Simulation summary

When TlRuO<sub>4</sub>Cl in #12 is calculated with r²SCAN+rVV10, the calculated least direct gap is 0.88 eV and the calculated band gap with spin-orbit coupling is 0.75 eV. We ran GW (G0W0 from r²SCAN) on Al4SnO7 in Pmn21 and found that its calculated least direct gap is 6.55 eV, its quasiparticle weight at valence top is 0.80, its quasiparticle weight at conduction bottom is 0.84, its calculated band gap with spin-orbit coupling is 6.10 eV and its calculated least direct gap with spin-orbit coupling is 6.54 eV. When Rb2Li2PaTe4 in C2/m is calculated with HSE06, the calculated least direct gap is 2.17 eV. When Cs<sub>2</sub>CeAc<sub>2</sub>S<sub>6</sub> in #12 is calculated with r²SCAN+rVV10, the calculated least direct gap is 1.44 eV and the calculated band gap with spin-orbit coupling is 1.35 eV. When C<sub>8</sub>H<sub>8</sub>O<sub>2</sub> in #2 is calculated with HSE06, the calculated least direct gap is 4.18 eV and the calculated band gap with spin-orbit coupling is 4.06 eV. We ran HSE06 on Cs<sub>2</sub>InCrF<sub>6</sub> in #225 and found that its calculated least direct gap is 4.50 eV. We ran HSE06 on Th<sub>2</sub>N<sub>2</sub>Se in #194 and found that its calculated least direct gap is 2.43 eV, its calculated band gap with spin-orbit coupling is 2.18 eV and its calculated least direct gap with spin-orbit coupling is 2.40 eV. When Na<sub>2</sub>PrErTe<sub>4</sub> in #10 is calculated with r²SCAN+rVV10 (remark: 4f levels left out), the calculated least direct gap is 1.38 eV, the calculated band gap with spin-orbit coupling is 1.09 eV and the calculated least direct gap with spin-orbit coupling is 1.09 eV. When SiP in #12 is calculated with r²SCAN+rVV10, the calculated least direct gap is 1.31 eV. Experimentally, SiP (Cmc21) has a band gap of 1.71 eV. When Mg<sub>2</sub>Ti<sub>3</sub>VS<sub>8</sub> in #8 is calculated with HSE06, the calculated least direct gap is 1.21 eV. We ran HSE06 on Ca<sub>5</sub>CuO<sub>6</sub> in #12 and found that its calculated least direct gap is 3.08 eV. We ran HSE06 on double perovskite Ca<sub>2</sub>MgIrO<sub>6</sub> and found that its calculated least direct gap is 1.63 eV.